Computed values

## FeSi-type RuSi (space group P213), (001) surface, 9.5 Å film
PBE+D2 results
work function φ: 4.60 eV

## ordered InP<sub>0.2</sub>As<sub>0.4</sub>Sb<sub>0.4</sub> (space group R3m), (11-20) surface, 8.9 Å slab
DFT (PBE) results
E<sub>vac</sub> − E<sub>CBM</sub>: 4.03 eV

## 8H-ZnS (space group P6<sub>3</sub>mc)
PBE0@PBE results
calculated maximum gap around the Fermi energy: 4.094 eV
calculated HOMO-LUMO gap: 4.094 eV
observed: band gap 3.83 eV (8H)

## Cu<sub>3</sub>InO<sub>2</sub> (space group R-3m), point defect Hg<sub>In</sub>, 1/4 substitution
DFT (PBEsol) results
ΔE<sub>sub</sub>: 0.38 eV

## ordered InSe<sub>0.5</sub>S<sub>0.5</sub> (space group Pmn2<sub>1</sub>)
PBE0@PBE results
calculated direct gap E<sub>g</sub>,dir: 2.788 eV

## rock-salt CaSe
PBE0@PBE results
calculated bandgap: 3.85 eV
observed: band gap 3.85 eV

## Ni<sub>5</sub>Cu<sub>3</sub> (space group I4/mmm)
DFT (PBE) results
bulk modulus: 172 GPa

## Ag<sub>3</sub>TeS<sub>3</sub>Cl (space group R3m)
PET-OMat-S+D3(BJ) (machine-learned potential) results
formation energy: -0.22 eV atom⁻¹

## ZnCuO<sub>2</sub> (space group P3m1), point defect F<sub>O</sub> (next to 3 Cu and 1 Zn), 1/18 substitution
SevenNet-0 (machine-learned potential) results
ΔE<sub>sub</sub>: -1.64 eV

## rock-salt RbI (space group Fm-3m), point defect Cu<sub>i</sub><sup>0</sup>, 32 atoms per supercell
PBE+D3(BJ) results
net spin magnetization integrated over the cell: 1 μB
maximum atom-resolved spin moment: 0.646 μB

## NbWCr2N2(100) surface (space group P4/nmm), 7.5 Å thick
SevenNet-l3i5 (machine-learned potential) results
γ<sub>surf</sub>: 2.52 J m-2

## ordered In<sub>0.5</sub>Ga<sub>0.25</sub>Al<sub>0.25</sub>N (space group Pm)
DFT (PBE) results
cell volume per atom: 13.4 Å³/atom